Calculated properties

1. ordered In₀.₆Al₀.₄As₀.₂Sb₀.₈ in Imm2, neutral antisite Sb on the In sublattice (site 3 of 3), 30-atom cell, from the pure elements: DFT-LDA (remark: doubtful: it includes the strain energy of another functional's geometry) formation energy 1.44 eV
2. potassium hexafluorouranate(IV) (K₂UF₆) in P-62m, neutral F vacancy (5-fold site), 27-atom cell: DFT (PBEsol) displacement d_max of the most displaced host atom 0.384 Å
3. ZrCoSi2 in Immm, Hf substituting for Zr (14-fold site), 1 in 8: TM near-Fermi-level density of states (DOS, window half-width ≈ 0.4 eV) 0.370 states/eV per atom
4. AuPd₅Sr₈ in I-4, substitutional Ca impurity at the Sr site (next to 1 Au and 2 Pd), 1 in 16: r2SCAN meta-GGA length of lattice vector a 9.401 Å, cell parameter along the c axis 9.352 Å, average distance from the dopant site to its 3 nearest neighbors 2.997 Å, per-atom volume change ΔV/V0 -1.030 %
5. Ge₃La₂Zn₆(10-10) in P-62m, 19.7 Å film: MACE-MPA-0 (machine-learned potential) surface formation energy 0.91 J/m2
6. Al₃InN₆Sc₂ in Pmm2, substitutional Hg impurity at the Al site (site 3 of 3), 1 in 12: r2SCAN meta-GGA ΔE_sub 7.29 eV
7. scheelite-type yttrium orthovanadate, substitutional Ti impurity at the vanadium site, 1 in 4: r2SCAN meta-GGA total spin magnetic moment of the cell 1 μB, maximum spin magnetic moment on a single atom 0.189 μB
8. VMnFeGa in F-43m: PET-OMat-S (machine-learned potential) formation energy -0.25 eV per atom
9. Ge₂NiPd₂V in P-4m2, neutral vanadium vacancy, 24-atom cell, from the pure elements: DFT (PBEsol) formation energy -0.10 eV
10. fcc cobalt(111), 14.0 Å film: r2SCAN meta-GGA (remark: doubtful: it includes the strain energy of another functional's geometry) surface formation energy 2.31 J/m2 [experimental value: Co (Fm-3m): mean surface energy 2.282 J/m² (high temperature, near melting point)]
11. ordered Hg₀.₂₅Zn₀.₇₅S₀.₇₅Se₀.₂₅ in P3m1, substitutional Ag impurity at the Hg site (next to 4 S), 25% Ag: r²SCAN+D3(BJ)-ATM (remark: doubtful: the moment doesn't fit the electron count, so bands are partly filled on this k-mesh) total spin magnetic moment of the cell 0.510 μB, maximum spin magnetic moment on a single atom 0.203 μB
12. γ-gallium selenide: RS-DDH computed maximum bandgap in the neighbourhood of the Fermi energy 1.803 eV, computed energy separation between the highest filled and lowest empty states 1.803 eV [experimental value: band gap 2.0 eV]
13. Co2Ag in P-3m1, (10-10) surface, 4.5 Å film: SevenNet-0 (machine-learned potential) surface formation energy 1.18 J/m2
14. Ir₂La₅Sn in Fmmm: r2SCAN meta-GGA length of lattice vector a 11.49 Å, b-axis length 11.50 Å, cell parameter along the c axis 14.17 Å
15. IrRh₃ in I4/mmm: DFT-LDA (remark: doubtful: it includes the strain energy of another functional's geometry) formation energy -0.01 eV per atom
16. Ga₂GeS(110) in I-42d, 15.8 Å film: HSE06 hybrid DFT computed min. direct gap 1.687 eV